1. GaTiTeSe2Cl (space group #164): r2SCAN+D4 cell volume per atom 26.0 Å3/atom
2. Ca2Ru2Al2B (space group #123), (001) surface: r2SCAN meta-GGA specific surface energy 0.47 J/m2
3. Tb2C2Te (space group #15): r2SCAN meta-GGA bulk modulus B 80 GPa
4. Li2Mg30Zn8O39 (space group #25): r2SCAN meta-GGA net magnetic moment μ 0.00 μB/atom
5. Zr3Sb (space group #63): r2SCAN meta-GGA shear modulus 31 GPa, E 83 GPa
6. La4Os (space group I41/amd), (112) surface: DFT-LDA WF 2.78 eV
7. Sr16Bi7PdPtSc7O48 (space group #2), (1-10) surface: r2SCAN meta-GGA (remark: may be polar) specific surface energy 1.29 J/m2
8. Pb3Cd2S3F4 (space group #5): r2SCAN meta-GGA cell volume per atom 21.3 Å3/atom
9. Ba4Sc3TcO12 (space group #123): r2SCAN meta-GGA formation energy from the elements -3.08 eV atom⁻¹
10. Sr3SbI3 (space group I4132): r2SCAN meta-GGA calculated density 4.20 g/cm³, signed distance to the hull of all other phases (positive above) -16 meV per atom, atomization energy per atom 3.45 eV atom⁻¹
11. K2TaNbO6 (space group #8): HSE06 hybrid DFT formation energy from the elements -2.67 eV atom⁻¹
12. Zr2MnFeSi2 (space group #26): r2SCAN meta-GGA formation energy from the elements -0.72 eV atom⁻¹
13. AcPt4In (space group #216): r2SCAN meta-GGA bulk modulus B 151 GPa
14. TiS5 (space group #63), (041) surface: r2SCAN+rVV10 specific surface energy 0.26 J/m2
15. Pb8Bi9Te9 (space group #12): rev-vdW-DF2 cell volume per atom 34.8 Å3/atom
16. KNaB2Te2O10 (space group #33), (001) surface: r2SCAN meta-GGA (remark: may be polar) specific surface energy 0.86 J/m2
17. VWSn (space group #63): r2SCAN meta-GGA maximum local magnetic moment 1.26 μ_B, magnetisation μ_0M 0.26 T, magnitude of the spin polarisation of the Fermi-level density of states 13 %, lowest energy among non-FM spin configurations, referenced to FM 12.1 meV per magnetic atom
18. Ba2PdSi3 (space group #25): r2SCAN+rVV10 shear modulus 38 GPa, E 95 GPa
19. LiMgHf3N4 (space group #160): r2SCAN meta-GGA net magnetic moment μ 0.00 μB/atom
20. Ac2MgSiN4 (space group #152): r2SCAN+rVV10 net magnetic moment μ 0.00 μB/atom
21. Rh2SiAs (space group Pmn21): r2SCAN meta-GGA net magnetic moment μ 0.00 μB/atom
22. GeI2 (space group #70): HSE06 hybrid DFT calculated minimum direct energy gap 2.59 eV; vs measured: GeI2 (P-3m1): band gap 2.59 eV (optical measurement)
23. Rh3InPb2 (space group Cmmm): DFT (PBEsol) calculated bandgap energy 0.00 eV
24. CsZr2N3 (space group #164): r2SCAN meta-GGA net magnetic moment μ 0.00 μB/atom
25. Dy2NH2 (space group #164): r2SCAN+rVV10 calculated density 9.08 g/cm³, signed distance to the hull of all other phases (positive above) 9 meV per atom, total DOS at the Fermi energy 0.30 per eV per atom
26. Ga4AsP3 (space group #215), (100) surface: r2SCAN+rVV10 specific surface energy 1.30 J/m2
27. BaPtO3 (space group P63/mmc): r2SCAN meta-GGA calculated density 8.98 g/cm³, signed distance to the hull of all other phases (positive above) 131 meV per atom, atomization energy per atom 4.83 eV atom⁻¹
28. Ni2GaAl (space group #225), (110) surface, sites: 2: the study of adsorption in the RPA (on RPBE's orbitals and structures) RPA site-preference energy of CO (top minus best other site) -0.35 eV
29. Bi4Se3S3 (space group Pmc21): r2SCAN+rVV10 bulk modulus B 36 GPa
30. CsKBiS2 (space group #7): HSE06 hybrid DFT calculated bandgap energy 2.46 eV
31. SrCaSiO4 (space group #62), (001) surface: r2SCAN meta-GGA (remark: may be polar) specific surface energy 1.70 J/m2
32. Li2CuGaAl2Ge6N12 (space group Pc), (130) surface: r2SCAN meta-GGA (remark: may be polar) specific surface energy 1.88 J/m2